* BaGa6 (Cmmm): r²SCAN, from the optical spectrum conduction-electron plasma energy 6.82 eV
* B1 LuS: DFT (r2SCAN) net magnetic moment μ 0.0 μB per atom
* Zr3Cu3Sb4 (I-43d), compare: mixture: RPBE V0 (RPBE) 20.60 Å³ per atom, formation energy computed using the RPBE functional -0.241 eV per atom, largest magnetic moment on any atom in GGA-RPBE 0.00 μB
* PbZrCl2 (P-6m2): r²SCAN+rVV10 atomic volume 26 Å³ per atom
* perovskite KTaO3: r²SCAN+rVV10 ρ 7.05 g/cm^3, cohesion energy 6.55 eV per atom [expt.: density 7.012 g/cm³ (cubic perovskite)]
* tetragonal scheelite BiVO4 (I4_1/a): DFT (r2SCAN) ρ 7.06 g/cm^3, energy above the convex hull of competing phases -62 meV per atom, cohesion energy 5.17 eV per atom [expt.: BiVO4 (pucherite, Pbcn): density 6.69 g/cm³]
* HgI2 (P-3m1): r²SCAN+rVV10 ρ 6.95 g/cm^3, energy above the convex hull of competing phases 38 meV per atom, cohesion energy 1.51 eV per atom [expt.: HgI2 (P42/nmc): cohesive energy 1.31 eV per atom (heats of formation); HgI2 (α, P42/nmc): density 6.36 g/cm³]
* Cs2Na2TiTe4 (P4_2/mcm), temperature: 300: Boltzmann equation in PET-MAD, on a structure that the potential relaxed and DFT didn't directionally averaged lattice contribution to the thermal conductivity at 300 K (MLFF + BTE) 0.20 W/(m K), phonon thermal conductivity in the direction of highest conductivity at 300 K from Boltzmann transport calculations with an ML potential 0.22 W/(m K), lattice thermal conductivity along the least conductive direction at 300 K (BTE, machine-learned potential) 0.15 W/(m K), lattice thermal conductivity anisotropy ratio κ_max/κ_min at 300 K (BTE, machine-learned potential) 1.43, isotropic average of κl at 300 K in the absence of isotopic disorder (MLFF-based Boltzmann transport calculation) 0.20 W/(m K), average phonon linewidth-to-frequency ratio at 300 K from the Boltzmann transport equation with a machine-learned interatomic potential 6.9 %
* HgBe3Te4 (I-42m): DFT (r2SCAN) static relative permittivity 11
* InTeI (Pmmn): DFT (r2SCAN) high-frequency dielectric constant 8.70
* Sn4P3 (R-3m): PBEsol with the coupling to phonons electronic specific heat coefficient γ 6.34 mJ/(mol K²)
* BaMg4Cd4 (I4/mmm), wavelength: 800, thickness: 10: PBEsol, from the optical spectrum conduction-electron plasma energy 5.48 eV
* SmRh (Pm-3m): DFT (r2SCAN) ρ 9.98 g/cm^3, energy above the convex hull of competing phases 12 meV per atom, density of states at the Fermi level 0.58 per eV per atom
* NbIO6 (R-3): DFT (r2SCAN) heat of formation -1.3 eV per atom
* NaNbO2F2 (P2_1/c): at 0 K, the Pockels tensor max. clamped EO coefficient rij 0.00 pm/V, best-direction ratio of clamped n³r to the dielectric constant along the field 0.00 pm/V, highest clamped EO figure of merit n³r 0.00 pm/V
* HgZn2S3 (Cc): r²SCAN+rVV10 (remark: without LO-TO splitting) ω_max(Γ) 334 cm-1
* Sn3(PO4)F3 (R3): the Bethe-Salpeter equation (on r²SCAN's bands, from G0W0's gap) calculated lowest dipole-allowed excitonic transition energy (using the G_0W_0 gap) 5.17 eV
* CsYCdSe3 (Cmcm): an independent-particle absorption spectrum (r²SCAN, shifted to HSE06's gap) birefringence at 589 nm 0.166, real refractive index (589 nm) 2.42, calculated offset of the absorption edge above Eg 0.10 eV
* ordered Ba0.5Sr0.5Mg2 (P6_3mc): DFT (r2SCAN) calculated band gap 0.0 eV
* Nd4Ti3O12 (R-3): DFT (PBEsol) high-frequency dielectric constant 6.03, frequency of the softest optical mode at the Brillouin-zone center 75 cm-1, maximum phonon frequency ω_max at Γ (with NAC) 757 cm-1, average frequency ω_avg of the polar lattice vibrations 112 cm-1
* Li2PdF4 (P-1): vdW-DF-cx heat of formation -2.2 eV per atom
* TlMnF3 (Pm-3m): hybrid DFT (HSE06) calculated Eg^dir 4.44 eV
* monoclinic NbTe2: vdW-DF3-opt2 calculated band gap 0.0 eV [expt.: band gap 0 eV (a metal, no gap)]
* Cs2BaCeO4 (C2/m), temperature: 200: Boltzmann equation in PET-OMat, on a structure that the potential relaxed and DFT didn't coherence fraction κC/κL at 200 K (MLIP, BTE) 9 %, four-phonon scattering fraction for heat-carrying phonons at 200 K (BTE, MLIP) 9 %, cutoff MFP giving half of the total lattice thermal conductivity at 200 K by the BTE with a machine-learned force field 11.9 nm
* KC2O3F3 (P1): DFT (r2SCAN) ρ 2.14 g/cm^3, energy above the convex hull of competing phases 99 meV per atom, cohesion energy 4.79 eV per atom
* Na2VO2N (C222_1): r²SCAN+rVV10 net magnetic moment μ 0.0 μB per atom
* MgSnN2 (Pmc2_1): hybrid DFT (HSE06) calculated Eg^dir 2.17 eV, ρ 5.15 g/cm^3, energy above the convex hull of competing phases -30 meV per atom [expt.: MgSnN2 (alloy, Fm-3m): band gap 2.3 eV]
* YSc2Se3I3 (Pmmn): r²SCAN+rVV10 DOS effective mass of electrons mde 3.06 m_0, lightest principal electron mass 1.11 m_0, electron effective mass in the heaviest direction 8.86 m_0, CB to CB+1 separation ΔE at the CBM k-point 0.20 eV, hole density-of-states effective mass 0.81 m_0, smallest principal effective mass of holes 0.35 m_0
* Cs2Te2 (Immm): r²SCAN+rVV10 calculated Eg^dir 1.40 eV
* ErVO4 (I41/amd): DFT (r2SCAN) (remark: without LO-TO splitting) ω_max(Γ) 924 cm-1 [expt.: highest zone-centre phonon 890 cm⁻¹ (Raman)]
* Li3Se (P63/m): DFT (r2SCAN) ρ 2.42 g/cm^3, energy above the convex hull of competing phases 104 meV per atom, cohesion energy 2.78 eV per atom, density of states at the Fermi level 0.09 per eV per atom
* CsSb2I5Cl2 (Fmm2): r²SCAN+rVV10 heat of formation -0.8 eV per atom